Computed values

formula, space group, method, mean atomic volume [Å³ per atom], measured
orthorhombic C₅HF₄N, Pnma, r²SCAN+rVV10, 11.1, "volume = 11.86 Å³/atom (100 K, diffraction)"
Ba6Rh2As, C2/m, r²SCAN+rVV10, 37.0, -
orthorhombic Ga₂Pd₃Sr₃, Pnma, r2SCAN, 24.5, -
V2O3F2, P-1, r²SCAN+U, 10.7, -
monoclinic TaSrBa₂O₆, P2₁/c, r2SCAN, 16.4, -
tetragonal NH₄OCN, P4/nmm, r²SCAN+rVV10, 8.6, -
orthorhombic Zn₂IrTi₂, Cmmm, r2SCAN, 14.9, -
tetragonal CuBa₂Te₂F₂, P4̄m2, r²SCAN+rVV10, 24.9, -
tetragonal In₂CuRh, P4/mmm, r2SCAN, 16.5, -
Cu4MnSi2S7, C2, r2SCAN, 17.9, -
SrCu3O4, P4/mmm, r2SCAN, 13.3, -
tetragonal SnTl₂CdPo₄, I4̄2m, r²SCAN+rVV10, 34.3, -
Y4Ir13Si9, Pmmn, r2SCAN, 15.7, -
tetragonal AgCuSb, I4/mmm, r2SCAN, 18.9, -
tetragonal AuPd₅Mg₂, I4/mmm, r2SCAN, 15.5, -
monoclinic ScY₂Tl₃S₆, C2/m, r²SCAN+rVV10, 24.8, -
tetragonal Ru₄Sc₃Si, P4/mmm, r2SCAN, 15.2, -
trigonal SnLiFrF₆, P312, r2SCAN, 18.8, -
K5NaI6, C2/m, r²SCAN+rVV10, 41.2, -
tetragonal Al₈Co₄Sr, I4/mmm, r2SCAN, 14.7, -
orthorhombic Pt₃RhY₄, Pmm2, r2SCAN, 21.9, -
trigonal PuLi₂Cs₃Cl₉, P3̄m1, r²SCAN+U, 29.9, -
monoclinic Pt₄Pd₅V, C2/m, r2SCAN, 14.9, -
orthorhombic Al₂Sc, Cmmm, r2SCAN, 18.0, -
CaGe3, I4/mmm, r2SCAN, 20.8, -
monoclinic CuPdCa₄, C2/c, r2SCAN, 29.1, -
monoclinic ZrPdLi₄O₆, C2, r2SCAN, 9.6, -
rhombohedral TaHf₄Sc₃N₈, R3̄m, r2SCAN, 11.3, -
monoclinic Ga₈Pd₂Ni, C2/m, r2SCAN, 15.9, -
monoclinic Bi₄Pd₂Sr₃, C2/m, r²SCAN+rVV10, 30.7, -
cubic Pd₄Cu₃AgO₁₂, Im3̄, r2SCAN, 10.3, -
monoclinic SnY₄PS₂, P2/m, r2SCAN, 24.0, -